Computed values

r2SCAN meta-GGA predicts that a neutral Cd vacancy (site 4 of 4) in PbCd2SeTe2 [Cm] (36-atom cell) has a calculated largest E_g near the Fermi energy of 1.491 eV and a calculated occupied-unoccupied gap of 0.000 eV.
HSE06 hybrid DFT gives the point defect Ti_{In} in KInTe2 [I4/mcm, tetragonal] (1 in 8) (remark: doubtful) a calculated largest E_g near the Fermi energy of 1.538 eV.
HSE06@PBE gives ordered Cd0.6Zn0.4S0.8Se0.2 [Cm, monoclinic] a calculated largest E_g near the Fermi energy of 1.464 eV and a calculated occupied-unoccupied gap of 1.464 eV.
DFT (PBEsol) gives the point defect Va_{O}× (site 3 of 6) in ordered Hf0.75Zr0.25O2 [Amm2, orthorhombic] (24-atom cell) a calculated largest E_g near the Fermi energy of 2.814 eV and a calculated occupied-unoccupied gap of 1.169 eV.
DFT (PBEsol) predicts that the point defect Ni_{Co} in NbCoSn [I-4m2, tetragonal] (under -1.5% of biaxial strain in the (001) plane, 1 in 8) (remark: doubtful) has a calculated largest E_g near the Fermi energy of 0.928 eV.
DFT (PBE) gives the point defect Li_{Na} in Na2Zn2S3 [P2_1/c, monoclinic] (1 in 8) a calculated largest E_g near the Fermi energy of 2.219 eV and a calculated occupied-unoccupied gap of 2.219 eV. In experiments on undoped Na2Zn2S3 (C2/c), the band gap is 3.6 eV (powder, diffuse reflectance).
DFT (PBEsol) predicts that the point defect Va_{Al}× (site 2 of 3) in ordered Ga0.5Al1.5O3 [R3, rhombohedral] (40-atom cell) has a calculated largest E_g near the Fermi energy of 4.436 eV and a calculated occupied-unoccupied gap of 0.000 eV. Measurements on Ga0.5Al1.5O3 (alloy, R-3c) find a band gap of 7.88 eV (film, XPS energy-loss onset).
r2SCAN meta-GGA predicts that the point defect Li_{i}× in ordered In0.5Al0.5N [R-3m, rhombohedral] (under -0.5% of biaxial strain in the (0001) plane (on the ordered crystal's own axes), 28-atom cell) has a calculated largest E_g near the Fermi energy of 2.566 eV and a calculated occupied-unoccupied gap of 0.000 eV. Experimentally, In0.5Al0.5N (alloy, wurtzite, P63mc) has an optical gap of 2.56 eV (film, sputtered on sapphire, degenerate n-type 10^20-10^21 cm-3, Burstein-Moss shifted).
AM05 gives the point defect Se_{N} in ordered Sc0.5Al0.5N [R-3m, rhombohedral] (1 in 14) a calculated largest E_g near the Fermi energy of 0.836 eV and a calculated occupied-unoccupied gap of 0.000 eV.
HSE06@PBE gives the point defect Va_{Se}× (3-fold site) in CdBe4SSe4 [Imm2, orthorhombic] (30-atom cell) a calculated largest E_g near the Fermi energy of 3.006 eV and a calculated occupied-unoccupied gap of 3.006 eV.
HSE06 hybrid DFT gives HfSiC2 [R3m, rhombohedral] a calculated largest E_g near the Fermi energy of 2.041 eV and a calculated occupied-unoccupied gap of 2.041 eV.
BLYP gives the point defect Pb_{Ga} in InGaS3 [R3c, rhombohedral] (1 in 8) a calculated largest E_g near the Fermi energy of 0.472 eV and a calculated occupied-unoccupied gap of 0.000 eV. As measured, undoped InGaS3 (P61) has a band gap of 2.73 eV (imaging spectroscopic ellipsometry).